Calculated properties

Compound  Symmetry  Case  experimental value  Functional  Remark  Result
(110) RuGe surface  Pm-3m  slab thickness = 8.5 Å  -  r2SCAN+rVV10  -  WF 4.82 eV
(010) PdSeS surface  Pca21  slab thickness = 17.6 Å  -  GGA-PBEsol  -  nearest-neighbor distance averaged over all atoms 2.269 angstrom; slab thickness between the outermost nuclei 15.98 angstrom; minimum interatomic distance 2.235 angstrom
GeAsSe  Pnna  -  -  r2SCAN+rVV10  -  computed Eg^dir 1.596 eV
RbKH2In2B2P4O18  P1  -  -  LAK  doubtful  harmonic mean of the directional hole effective masses 4.956 m_e
(0001) A-type Lu2O3 surface  -  slab thickness = 5.7 Å  -  WC  -  ionisation energy 6.39 eV
In2AlGaS6  R3  -  -  r2SCAN meta-GGA  -  GH 32.58 GPa; Young's modulus (Voigt–Reuss–Hill average) 87.12 GPa; ω_max(Γ) of the simulation cell 364.8 cm-1; mixing energy relative to InGaS3 and InAlS3 in the R3c structure 1.546 meV atom⁻¹; Hill-averaged Poisson ratio 0.337; polycrystalline P-wave velocity 5.529 km/s
ordered Ta0.5Nb0.5Al3  C2/m  Zn incorporated on the Al sublattice (ZnAl) (next to 8 Al, 1 Nb and 3 Ta), 1 of 18 replaced  -  revPBE  doubtful: it includes the strain energy of another functional's geometry  substitution energy 0.34 eV
La3Al2GaO9  P-3m1  -  -  SevenNet-l3i5 (machine-learned potential)  -  polycrystalline transverse sound velocity 3.998 km/s; Debye characteristic temperature from elastic data 588.7 K
(110) InN surface  F-43m  slab thickness = 5.4 Å  InN (P63mc): electron affinity = 5.8 eV (approximate value)  GGA-PBE  -  conduction band minimum below the vacuum level 4.56 eV
Li3PS2Se2  Fmm2  -  -  HSE06@PBE  -  computed widest band gap in the vicinity of the Fermi level 3.244 eV; computed HOMO-LUMO energy gap ΔEHL 3.244 eV
monoclinic AlGaO3  C2/m  (100) surface, 11.8 Å film  AlGaO3 (alloy, R-3c): band gap = 6.45 eV (film, XPS energy-loss onset)  GGA-PBEsol  -  computed energy band gap 3.24 eV
Cs2TiBrCl5  I4mm  -  -  DFT-LDA  -  theoretical density 3.861 g/cc; nearest-neighbor distance averaged over all atoms 2.601 angstrom; lattice parameter a 7.080 angstrom; cell length c 9.795 angstrom; avg. NN distance (Cl) 2.320 angstrom